Task: estimate the r2SCAN result for SrFe2Si2 (space group #139).
Answer: highest magnetic moment on any atom 2.46 Bohr magnetons, saturation magnetization 0.00 T, magnitude of the spin polarisation of the Fermi-level density of states 0.00 % and E(lowest non-FM order) − E(FM) -45 meV per magnetic atom

Q: What does r2SCAN give for the BaRh5As3 (010) surface (space group #63)?
A: The work function Φ is 4.4 eV.

Task: estimate the r2SCAN+rVV10 result for trigonal tellurium (space group #152).
Answer: V/N 34 Å³/atom
Experiment gives it a volume of 33.99 Å³/atom (diffraction).

Q: What does an independent-particle absorption spectrum (r2SCAN, shifted to HSE06's gap) give for Nowotny–Juza lithium zinc phosphide (gap: HSE06, wavelength: 589, thickness: 500)?
A: The calculated offset of the absorption edge above Eg is 0.73 eV, the refractive index at 589 nm is 3.18 and the birefringence value (Δn) at λ = 589 nm is 0.000.

Q: What does diffusion Monte Carlo on cohesion (with LDA's fixed nodes, against r2SCAN+rVV10) give for tellurium hexafluoride (space group #148)?
A: The change in cohesive energy on going from DFT to diffusion QMC is -0.32 eV atom⁻¹.

Task: estimate the r2SCAN+rVV10 result for Ag3SbO4 (space group C2221).
Answer: ρ_calc 7.79 g/cm3, energy relative to competing phases 3 meV per atom and cohesive energy of the solid 3.77 eV atom⁻¹

Q: What does PBEsol give for the Mg2Ni7 (130) surface (space group #12)?
A: The work function Φ is 4.4 eV.

Q: What does PBEsol+DMFT at 600 K give for MgV2O5 (space group #63)?
A: The magnetic-ion contribution to the states at the poorer edge of that gap is 82 %.

Task: estimate the r2SCAN result for the (110) surface of Ga3AlN4 (space group Pmn21).
Answer: E_surf 2.0 J/m^2

Q: What does HSE06 under pressure (with r2SCAN's cells and pressures) give for LiBC4N4 (space group P-43m)?
A: The change in the lowest direct HSE06 energy gap per unit volumetric strain is 0.24 eV.

Task: estimate the r2SCAN+rVV10 result for LiCaAs (space group Pnma).
Answer: bulk elastic modulus 47 GPa

Q: What does r2SCAN give for alpha-Bi2O3 (space group P21/c)?
A: The net spin moment is 0.0 μ_B/atom.

Task: estimate the HSE06+TS (on r2SCAN+rVV10's structures, with its gain from restacking) result for ScAlTe3 (space group #40) (scheme: MBD-FI, parts: layers).
Answer: exfoliation energy per unit area (HSE06+TS-vdW) 18.9 meV/Å^2

Task: estimate the r2SCAN+rVV10 result for the GaAlTe3 (13-3) surface (space group #9).
Answer: E_surf 0.5 J/m^2

Task: estimate the r2SCAN result for Hf4BN3 (space group #221).
Answer: heat of formation -1.7 eV atom⁻¹

Q: What does r2SCAN give for RbGd2CuTe4 (space group Cmcm)?
A: The calculated VBM–CBM gap is 0.8 eV.

Task: estimate the r2SCAN result for Sc4SbTe3 (space group I4/mmm).
Answer: heat of formation -1.3 eV atom⁻¹

Task: estimate the r2SCAN result for KGa3 (space group I-4m2).
Answer: heat of formation -0.2 eV atom⁻¹

Q: What does r2SCAN give for Rh2ZrGa (space group I4/mmm)?
A: The heat of formation is -0.9 eV atom⁻¹.

Q: What does AFQMC on the volume (with the RPA's size correction and r2SCAN's curve) give for K2NaAlF6 (space group Fm-3m)?
A: The B0 (AFQMC) is 59 GPa and the V0 (AFQMC) is 13.15 Å³/atom.
In the lab, it shows a volume of 13.36 Å³/atom (diffraction).

Task: estimate the r2SCAN result for the WMn2B4 (110) surface (space group #71).
Answer: E_surf 2.0 J/m^2

Q: What does r2SCAN give for Cu7Ga (space group #225)?
A: The shear modulus μ is 55 GPa and the elastic modulus is 147 GPa.

Q: What does HSE06 give for monoclinic NaSbS2 (space group C2/c)?
A: The calculated VBM–CBM gap is 1.4 eV.
In the lab, it shows a band gap of 1.73 eV (monoclinic, powder, 300 K, UV-Vis diffuse reflectance).

Q: What does r2SCAN give for Ba2MgO3 (space group #70)?
A: The heat of formation is -2.5 eV atom⁻¹.

Task: estimate the HSE06 result for Cu2SnSe2S (space group Cmc21).
Answer: K_HSE06 60 GPa, HSE06 shear modulus G 26 GPa and Young's modulus calculated with HSE06 69.1 GPa

Task: estimate the r2SCAN+DMFT at 600 K with a fixed double counting, paramagnetic result for MnCoP2 (space group #31) (double counting: fixed, kelvin: 600).
Answer: DMFT-calculated electronic gap of the paramagnet 0.0 eV and Sommerfeld constant per formula unit calculated within DMFT 4.8 mJ/(mol K²)

Q: What does r2SCAN give for CuSeO3 (space group P-1)?
A: The highest magnetic moment on any atom is 0.67 Bohr magnetons, the saturation magnetization is 0.00 T and the E(lowest non-FM order) − E(FM) is -17 meV per magnetic atom.
Experiment gives CuSeO3 (Pnma) a saturation moment per atom of 0.14 μB (powder, magnetometry). Experiment gives CuSeO3 (monoclinic, P21/c) an ordered moment of 0.46 μB (for Cu, 1.5 K, neutron diffraction).

Task: estimate the r2SCAN result for the Ti4Sn (103) surface (space group #74).
Answer: E_surf 1.9 J/m^2

Q: What does r2SCAN+rVV10 give for Mg3(BO3)(OH)2F (space group #11)?
A: The V/N is 9 Å³/atom.

Q: What does revTPSS give for Mn5B6 (space group #65)?
A: The heat of formation is -0.5 eV atom⁻¹.

Q: What does HSE06 give for La3SbN2 (space group #11)?
A: The calculated VBM–CBM gap is 0.0 eV.

Task: estimate the r2SCAN result for TiTa4 (space group #166).
Answer: bulk elastic modulus 180 GPa